Simulation summary

Crystal, Space group, System, Functional, Remark, Result, measured
Sc2InAlN4, Cmmm, -, GGA-PBEsol, -, transverse speed of sound in a polycrystal 5.120 km/s; elastic Debye temperature 762.2 K, -
trigonal In₂BSb₃, P3m1, -, PET-MAD-S 1.6+D3(BJ) (machine-learned potential), -, volume 28.5 Å³/atom, -
rhombohedral CaAl₂P₂, R3̄m, -, N12-SX, -, volume 20.9 Å³/atom, -
cubic PdLiIn₂, Fm3̄m, -, OFR2, -, formation energy -0.49 eV/atom, -
monoclinic MgSeF, C2/m, -, r²SCAN, -, formation energy -2.20 eV/atom, -
Pb2O3, R-3, -, LDA, doubtful: it relaxed to a cell whose proportions differ from the given one's by over 8%, volume 16.1 Å³/atom, Pb2O3 (P21/c): volume = 15.28 Å³/atom (diffraction)
hexagonal BaPtZn, P6₃/mmc, "ε_[112̄0] = +2%, uniaxial", r²SCAN, -, lowest optical phonon at the zone centre (negative if imaginary) 46.68 cm⁻¹, -
rhombohedral Pb₃HgSnS₅, R3m, -, GGA-PBEsol, without LO-TO splitting, highest zone-center phonon frequency 237 cm-1, -